Calculated properties

| Crystal | Space group | Method | Remark | Result | observed |
|---|---|---|---|---|---|
| filled skutterudite CeFe4P12 | #204 | rev-vdW-DF2 | - | lattice parameter a 7.775 angstrom | a = 7.792 Å (filled skutterudite, X-ray diffraction) |
| barium magnesium fluoride | #36 | HSE06 | - | volume 15 A^3/atom | volume = 14.47 Å³/atom (150 K, diffraction) |
| cadmium chromium selenide spinel | - | r2SCAN | - | lattice parameter a 10.806 angstrom | a = 10.755 Å (spinel) |
| Cd2Re2O7 | #227 | revPBE | - | volume 13 A^3/atom | volume = 12.13 Å³/atom (diffraction) |
| lacunar spinel GaMo4S8 | #216 | rVV10 | - | E_f -0.8 eV per atom | - |
| B20 RuGe | - | r2SCAN+D4 | - | E_f -0.3 eV per atom | - |
| K3Nb2AsSe11 | Cc | PBE | - | volume 30 A^3/atom | volume = 27.76 Å³/atom (diffraction) |
| ferroelectric sodium nitrite | - | r2SCANh | - | calculated smallest direct gap 4.11 eV | optical gap = 3.14 eV (293.15 K, optical absorption edge) |
| Ca2Mg5Si8O22(OH)2 | #12 | r2SCAN | - | volume 11 A^3/atom | volume = 11.04 Å³/atom (diffraction) |
| cubic silicon hexaboride | - | RPBE | from a calculation that gave no moduli | elastic stiffness coefficient c11 393 GPa; elastic stiffness coefficient c12 21.3 GPa; elastic stiffness coefficient c13 21.3 GPa; elastic stiffness coefficient c33 393 GPa; elastic stiffness coefficient c44 -10.4 GPa; elastic stiffness coefficient c66 -10.4 GPa | - |
| half-Heusler GdPdBi | - | BLYP | - | E_f -1.0 eV per atom | - |
| rock-salt lithium chloride | - | PET-MAD, Reuss's bound at 300 K, on a structure that the potential relaxed and DFT didn't | - | bulk modulus B 31 GPa | bulk modulus = 29.8 GPa (rocksalt, 293 K) |